Simulation summary

formula	symmetry	case	expt.	functional	remark	result
tetragonal AgAlSe2	P-4m2	-	AgAlSe2 (I-42d): band gap = 2.55 eV	GW (G0W0@HSE06)	-	computed min. direct gap 2.185 eV
Zr3S5Te	P3m1	at 3 GPa	-	rVV10	-	electronic density of states near the Fermi level (within about 0.2 eV) 0.237 states/eV per atom
tetragonal HfSiO4	I41/amd	-	-	HSE06+BSE	-	exciton binding energy (lowest direct state) 1.173 eV; lowest dipole-allowed exciton energy 6.455 eV; n at 589 nm including e–h interaction 1.934
monoclinic Ag2PbBr4	C2/m	-	-	HSE06 hybrid DFT	-	computed energy gap 3.42 eV
Sn6SiO8	F-43m	-	-	r2SCAN meta-GGA	doubtful: it includes the strain energy of another functional's geometry	heat of formation -1.67 eV atom⁻¹
tetragonal TiPdAu	I4mm	-1.5% biaxial strain in (110), no Poisson relaxation	-	PET-OMAD-S (machine-learned potential)	-	energy relative to the unstrained structure 9.748 meV/atom; mean in-plane stress (negative in compression) -7.011 GPa
tetragonal InAl2P2As	I-4m2	uniaxial ε_[110] = -3.6%, ε⊥ = 0	-	r2SCAN meta-GGA	-	computed energy gap 1.53 eV
B3 AlP	-	+1.2% uniaxial strain parallel to [111]	unstrained AlP (sphalerite, F-43m): zone-centre TO phonon = 439 cm⁻¹ (298 K)	DFT-LDA	without LO-TO splitting	maximum zone-center phonon frequency (no LO-TO splitting) 438 cm⁻¹
3R-GaSe	-	strained +1.5% in shear between [11-20] and [1-100]	-	r2SCAN+D3(BJ)	-	lowest q = 0 optical phonon frequency ν_opt (minus sign if imaginary) 59.22 cm⁻¹
tetragonal Mg4La	I4/m	-	-	DFT-LDA	-	electronic density of states near the Fermi level (within about 0.2 eV) 0.485 states/eV per atom
cubic Au6SnSb	Fm-3m	-	-	r2SCAN meta-GGA	-	cell volume per atom 19.3 Å^3/atom
AgCuIn2Te4	I-42m	+1% biaxial strain in the (001) plane	-	r2SCAN meta-GGA	-	lowest q = 0 optical phonon frequency ν_opt (minus sign if imaginary) 37.88 cm⁻¹
tetragonal LaRh2Si2N	I4/mmm	-	-	DFT (PBEsol)	-	second-order elastic constant C33 348.8 GPa; second-order elastic constant C44 69.93 GPa; directionally averaged bare plasma frequency 4.269 eV; unscreened plasma energy in the basal plane 4.144 eV; free-carrier plasma energy in the c direction 4.509 eV; direction-averaged ρλ 15.08 10⁻¹⁶ Ω m²
tetragonal ZrGa2Ge	P4/mmm	-	-	DFT-LDA	without LO-TO splitting	maximum zone-center phonon frequency (no LO-TO splitting) 222 cm⁻¹
tetragonal WCuNi2	I-4m2	-	-	r2SCAN meta-GGA	-	ρ(300 K) 39.8 micro-ohm cm
BeZnS2	Pmc21	-	-	HSE06 hybrid DFT	without LO-TO splitting	maximum zone-center phonon frequency (no LO-TO splitting) 586 cm⁻¹